DFT results

Crystal	Symmetry	Case	Method	Remark	Result	measured
CrSe2	-	sheet, two layers, turned 180°, Se over Se	rVV10	-	electron work function 5.72 eV	-
indium monosulfide (InS)	-	two-dimensional (2D) nanosheet, two monolayers stacked with a 180° twist, sulfur above sulfur	PBE+D3(BJ)	-	bilayer binding energy 0.178 J m-2	-
WMoS4	P-6m2	-	PBE+D3(BJ)	-	static relative permittivity 12.3	-
Fe2SiP	Pmc21	-	GGA-PBEsol	-	calculated band gap Eg 0.00 eV	-
HgInNaSr	P4/mmm	(2+2) SL	r²SCAN	-	formation energy from the elements -0.36 eV atom⁻¹	-
ZnCd2SeSTe	Pmn21	(2+2) SL	GGA-PBE	-	average nearest-neighbor distance around Se (CN = 4) 2.644 Å	-
indium monotelluride (InTe)	-	two-dimensional (2D) nanosheet	HSE03	-	calculated band gap Eg 2.13 eV	-
lead hafnate (PbHfO3)	P4mm	-	HSE06@PBE	-	calculated band gap Eg 3.27 eV	PbHfO3 (perovskite, Pbam): band gap = 3.4 eV (optical measurement)
Th2Sn3Bi3	R-3m	1 + 1 superlattice	r²SCAN	-	density 10.51 g/cm^3; mean NN distance 3.428 Å; lattice constant a 6.856 Å; c-axis lattice parameter 16.85 Å; average nearest-neighbor distance around Sn (CN = 12) 3.432 Å; average nearest-neighbor distance around Bi (CN = 12) 3.432 Å	-
Ni3Co3RuFe	P-4m2	(1+1) SL	GGA-PBEsol	-	density of states N(E) averaged over approximately EF ± 0.4 eV 1.196 states/eV per atom; spin polarisation near the Fermi level -26.02 %; highest spin moment of any atom 2.773 Bohr magnetons	-
CdZnC2O6	R32	(2+2) SL	GGA-PBE	-	directionally averaged hole effective mass (harmonic mean) 2.086 m0	-
PbSnSTe	R3m	-	PET-OMat-S (machine-learned potential)	-	V/N 30.0 Å3/atom	-
BiCuNiMn2Sb	P-4m2	(2+2) SL	SevenNet-0 (machine-learned potential)	-	formation energy from the elements 0.04 eV atom⁻¹	-
AlGaN2	P3m1	-	GGA-PBEsol	-	lattice constant a 3.146 Å; c-axis lattice parameter 5.096 Å; density 4.741 g/cm^3; mean NN distance 1.909 Å; average nearest-neighbor distance around Ga (CN = 4) 1.940 Å	-
ZnCCo3	Pm-3m	-	r²SCAN	-	density of states N(E) averaged over approximately EF ± 0.4 eV 0.758 states/eV per atom; spin polarisation near the Fermi level -59.96 %; highest spin moment of any atom 1.394 Bohr magnetons	-
MoZr2HfC2N2	Cm	(1+1) SL	GGA-PBEsol	-	formation energy from the elements -0.81 eV atom⁻¹	-
TaLiNCl	P-6m2	-	PET-MAD-S 1.6 (machine-learned potential)	-	V/N 13.2 Å3/atom	-
cubic LaAlO3	Pm-3m	-	GGA-PBEsol	-	formation energy from the elements -3.45 eV atom⁻¹	LaAlO3 (R-3c): formation enthalpy = -3.7185 eV/atom (298 K)
FeMnPb4Se4Te2	P3m1	(1+1) SL	GGA-PBE	-	calculated band gap Eg 0.00 eV	-
bismuth telluride (Bi2Te3)	-	two-dimensional (2D) nanosheet	r2SCAN+rVV10	-	EA 4.35 eV	-
Co2Pt2CuNi	Pmm2	1 + 1 superlattice	GGA-PBEsol	-	V/N 12.3 Å3/atom	-
TaS2	-	sheet, two layers, turned 180°, S over Ta	DFT-LDA	-	density of states N(E) averaged over approximately EF ± 0.2 eV 0.758 states/eV per atom	-
Na2Sb2S3Te	Cm	-	MS2	doubtful	directionally averaged hole effective mass (harmonic mean) 0.676 m0	-
B1 calcium selenide	-	-	GGA-PBE	-	electron effective mass m* 0.37 m0	-